GaIn26P27 in F-43m / r2SCAN / ion-clamped dielectric constant (r²SCAN): 9.62
ScSeS in P-1 / G0W0 from r²SCAN (with r²SCAN's spin-orbit coupling added) / computed E_g^dir (G0W0+SOC): 2.16 eV / computed offset of the smallest direct gap above the band gap in G0W0 with SOC: 0.01 eV
scandium digermanide (ScGe2) in Cmcm / r2SCAN / ρ: 5.72 g cm⁻³ / formation energy ΔE_cp relative to the most competing phases: 21 meV per atom / atomization energy per atom: 4.50 eV/atom / density of states at the Fermi level: 0.37 per eV per atom
HoCo4Ni in P-6m2, (11-21) surface / r2SCAN / surface energy per unit area: 2.05 J m⁻²
SnZrSrBaO6 (1 0 0) in F-43m / r²SCAN+rVV10 / surface energy per unit area: 1.39 J m⁻²
orthorhombic lithium thiogallate / r2SCAN / cell volume per atom: 20.1 Å3/atom [observed: volume 19.90 Å³/atom (diffraction)]
HfLiGe in I4/mmm / r2SCAN / ρ: 8.28 g cm⁻³ / formation energy ΔE_cp relative to the most competing phases: 22 meV per atom / atomization energy per atom: 4.51 eV/atom / density of states at the Fermi level: 0.33 per eV per atom
cubic spinel zinc gallate / an optimally tuned hybrid with spin-orbit coupling / computed band gap E_g: 5.19 eV